rhombohedral BiSbSTe₂ (space group R3m) by PBEsol+D3 (remark: doubtful: it includes the strain energy of another functional's geometry) → formation energy -0.20 eV/atom
AuCl (space group I41/amd) by PBE+D3(BJ) → formation energy -0.20 eV/atom [lab value: formation enthalpy = -34.7 kJ/mol (298.15 K)]
BiSbSeTe2 (space group R3m) by PBE+D3(BJ) → formation energy -0.25 eV/atom
BiSb3Se2S4 (space group Pm) by rev-vdW-DF2 → formation energy -0.36 eV/atom
trigonal CdMgTe₂ (space group P3m1) by MACE-MPA-0+D3(BJ) (machine-learned potential) → formation energy -0.58 eV/atom
tetragonal Cs₃RbBr₂I₂ (space group I4mm) by PET-OMat-S (machine-learned potential) → formation energy -1.73 eV/atom
monoclinic Pt₄Ni₃ (space group Cm) by r²SCAN (remark: doubtful: it includes the strain energy of another functional's geometry) → formation energy -0.08 eV/atom
tetragonal HfZrN₂ (space group I4₁/amd) by GGA-PBE → formation energy -1.74 eV/atom
hexagonal LaGa₂ (space group P6/mmm) by LDA (remark: doubtful: it includes the strain energy of another functional's geometry) → formation energy -0.72 eV/atom [lab value: formation enthalpy = -208 kJ/mol (give or take 0.025, by direct synthesis calorimetry)]
CuBiO3 (space group R-3c) by GGA-PBE → formation energy -0.70 eV/atom
trigonal MoSeTe (space group P3̄m1) by PET-MAD-S 1.6 (machine-learned potential) (remark: doubtful: it includes the strain energy of another functional's geometry) → formation energy -0.50 eV/atom
HfTe2 (space group P-3m1), sheet, 1 layer by LDA → formation energy -0.74 eV/atom
Fe4Co3NiAl8 (space group Pm-3m) by r²SCAN → formation energy -0.37 eV/atom
Ge5Si7 (space group P3m1) by LDA (remark: doubtful: it includes the strain energy of another functional's geometry) → formation energy 0.03 eV/atom
rhombohedral GaAlO₃ (space group R3c) by SevenNet-0 (machine-learned potential) → formation energy -2.45 eV/atom
monoclinic ZnSiO₃ (space group Cm) by r²SCAN (remark: doubtful: it includes the strain energy of another functional's geometry) → formation energy -2.19 eV/atom [lab value: ZnSiO3 (phase not stated): formation enthalpy = -1260 kJ/mol, or -2.612 eV/atom (298 K)]
cubic Sc₆In₂CN (space group Fm3̄m) by SevenNet-l3i5 (machine-learned potential) → formation energy -0.92 eV/atom
Rh2O3(II)-type In₂O₃ by LDA (remark: doubtful: it includes the strain energy of another functional's geometry) → formation energy -1.89 eV/atom [lab value: In2O3 (Ia-3): formation enthalpy = -930.9 kJ/mol (298 K)]
rhombohedral Pb₄SSeTe₂ (space group R3m) by GGA-PBE → formation energy -0.53 eV/atom
orthorhombic RhNi₄ (space group Immm) by GGA-PBE (remark: doubtful: it includes the strain energy of another functional's geometry) → formation energy 0.05 eV/atom
monoclinic Sc₂Ga₂SiO₈ (space group C2/m) by GGA-PBEsol → formation energy -2.64 eV/atom
monoclinic LaTaO₄ (space group P2/c) by GGA-PBEsol (remark: doubtful: it includes the strain energy of another functional's geometry) → formation energy -3.32 eV/atom
orthorhombic LaY₂Se₃ (space group Immm) by PET-OMAD-S (machine-learned potential) → formation energy -1.85 eV/atom
tetragonal HfZrGe₂O₈ (space group I4̄) by r²SCAN (remark: doubtful: it includes the strain energy of another functional's geometry) → formation energy -2.86 eV/atom
orthorhombic TiSiO₄ (space group Pmn2₁) by r²SCAN (remark: doubtful: it includes the strain energy of another functional's geometry) → formation energy -3.07 eV/atom
orthorhombic CoCrS₂Br₂ (space group Pmm2) by rev-vdW-DF2 → formation energy -0.72 eV/atom
monoclinic Cd₂In₃GaS₈ (space group C2) by GGA-PBEsol → formation energy -0.60 eV/atom
monoclinic PdTaNbSe₆ (space group Cm) by PET-OMAD-S (machine-learned potential) (remark: doubtful: it includes the strain energy of another functional's geometry) → formation energy -0.69 eV/atom
Hf3TiO8 (space group I-42m) by SevenNet-l3i5 (machine-learned potential) → formation energy -3.38 eV/atom
α-KHF2 (space group I4/mcm) by GGA-PBEsol → formation energy -2.33 eV/atom [lab value: formation enthalpy = -222.6 kcal/mol (298 K)]
trigonal ScGe₂SbSe₅ (space group P3m1) by r²SCAN (remark: doubtful: it includes the strain energy of another functional's geometry) → formation energy -0.66 eV/atom
wolframite InTaO4 (space group P2/c) by r²SCAN → formation energy -2.63 eV/atom